Calculated properties

LiYTe2 (space group R3m, no. 160) by DFT (r2SCAN) (remark: without LO-TO splitting) → maximum zone-center phonon frequency (no LO-TO splitting) 274 cm^-1
MgHfN2 (space group I-42d, no. 122) by DFT (PBE) (remark: without LO-TO splitting) → maximum zone-center phonon frequency (no LO-TO splitting) 741 cm^-1
Al2SbAs (space group P3m1), on the lattice of Ga2SbAs by PET-OMat-S (machine-learned potential) (remark: without LO-TO splitting) → maximum zone-center phonon frequency (no LO-TO splitting) 340 cm^-1
hexagonal-diamond Ge (space group P63/mmc), +3.6% biaxial strain in the (0001) plane, other dimensions held by LAK (remark: without LO-TO splitting) → maximum zone-center phonon frequency (no LO-TO splitting) 268 cm^-1; vs measured: unstrained Ge (4-layer polytype, P63/mmc): highest zone-centre phonon = 299 cm⁻¹ (powder, Raman)
In7N2P3As2 (space group Imm2, no. 44) by PET-OMat-S (machine-learned potential) (remark: without LO-TO splitting) → maximum zone-center phonon frequency (no LO-TO splitting) 398 cm^-1
SnGe (space group P6_3/mmc, no. 194) by DFT (r2SCAN) (remark: without LO-TO splitting) → maximum zone-center phonon frequency (no LO-TO splitting) 134 cm^-1
Cu2PF (space group P-4m2) by DFT (PBE) (remark: without LO-TO splitting) → maximum zone-center phonon frequency (no LO-TO splitting) 396 cm^-1
platinum disulphide, two-dimensional (2D) nanosheet by DFT (PBE) (remark: without LO-TO splitting) → maximum zone-center phonon frequency (no LO-TO splitting) 323 cm^-1
TaNbP2 (space group C2, no. 5) by PET-OMat-S (machine-learned potential) (remark: without LO-TO splitting) → maximum zone-center phonon frequency (no LO-TO splitting) 400 cm^-1
GaAl2BN4 (space group P3m1) by PET-OMAD-S (machine-learned potential) (remark: without LO-TO splitting) → maximum zone-center phonon frequency (no LO-TO splitting) 1089 cm^-1
B1 caesium iodide, +1.5% (001) biaxial strain by DFT (PBEsol) (remark: without LO-TO splitting) → maximum zone-center phonon frequency (no LO-TO splitting) 65 cm^-1; vs measured: unstrained CsI (Pm-3m): highest zone-centre phonon = 63.71 cm⁻¹ (measured phonon dispersion)
Ga4PAs2Sb (space group R3m, no. 160) by GFN1-xTB (tight binding) (remark: without LO-TO splitting) → maximum zone-center phonon frequency (no LO-TO splitting) 309 cm^-1